compound, symmetry, case, theory, remark, result, experimental value
orthorhombic CrF₁₀In₂Rb, Pmma, -, PBE+U, -, magnetic moment 0.0 μ_B/atom, -
monoclinic Mg₄SSeTe₂, Cm, -, GGA-PBEsol, -, cell volume per atom 29 Å3/atom, -
monoclinic In₄S₃Se, Pm, -, GGA-PBEsol, without LO-TO splitting, highest phonon wavenumber at q = 0 (without LO–TO splitting) 308 cm-1, -
trigonal Mo₃S₃Se₅W, P3m1, biaxially strained by +3% in the (0001) plane, PBE+D3(BJ), -, lattice parameter a 3.326 Å; c-axis lattice parameter 24.70 Å; density 6.754 g/cc; average nearest-neighbor distance 2.489 Å; shortest Se nearest-neighbour distance 2.536 Å; maximum first-shell bond length around selenium 2.554 Å, -
hexagonal MnNiP, P6̄2m, biaxially strained by -0.8% in the (112̄0) plane, GGA-PBE, -, magnetic moment 0.8 μ_B/atom, -
L12 FeNi₃, Pm3̄m, cell parameters taken from Ni₃Al, GGA-PBEsol, -, C44 132.8 GPa; largest atomic spin magnetic moment 2.862 μB, "unstrained FeNi3 (Cu3Au type (L1_2), Pm-3m): ordered moment 2.97 μB (for Fe, 298 K, neutron diffraction and magnetization); unstrained FeNi3 (Pm-3m): C44 123 GPa (rectangular parallelepiped resonance)"
rhombohedral Al₂BiLaO₆, R32, -, GGA-PBEsol, -, density 7.630 g/cc; average nearest-neighbor distance 2.011 Å; lattice parameter a 5.369 Å; c-axis lattice parameter 13.02 Å; average distance from the Al site to its 6 nearest neighbors 1.911 Å, -
cubic Al₄As₃Sb, P4̄3m, -, GGA-PBE, -, lowest zone-centre optic mode frequency (negative when imaginary) 82.73 cm-1, -
trigonal ClGaInSb, P3m1, at a pressure of 3 GPa, rev-vdW-DF2, -, "near-Fermi-level density of states (DOS, window half-width ≈ 0.2 eV) 0.352 states/eV per atom", -
SnGeSSe3, P3m1, "+2% uniaxial strain along [1-100], other dimensions held", r2SCAN+D3(BJ), -, theoretical band-gap energy 0.3 eV, -
hexagonal Ag₄BiIn, P6̄m2, -, GGA-PBEsol, -, cell volume per atom 20 Å3/atom, -
K2NiF4-type O₄SnSr₂, I4/mmm, -, r2SCAN meta-GGA, -, directional harmonic mean hole mass ⟨1/mh*⟩⁻¹ 1.385 m₀, -
orthorhombic In₂STe, Ima2, -, PET-MAD-S 1.6 (machine-learned potential), -, cell volume per atom 30 Å3/atom, -
V4GeSn3, P2/m, -, r2SCAN meta-GGA, doubtful, theoretical band-gap energy 0.0 eV, -
cubic Cd₂O₆SbSc, Fm3̄m, -, r2SCAN meta-GGA, -, "theoretical direct gap Eg,dir 0.238 eV", -
SSe₃SnTi, -, two-dimensional structure, GGA-PBE, -, lattice parameter a 3.619 Å; unit-cell edge length b 6.608 Å; average nearest-neighbor distance 2.550 Å; vertical height h between the lowest and highest atoms 3.139 Å, -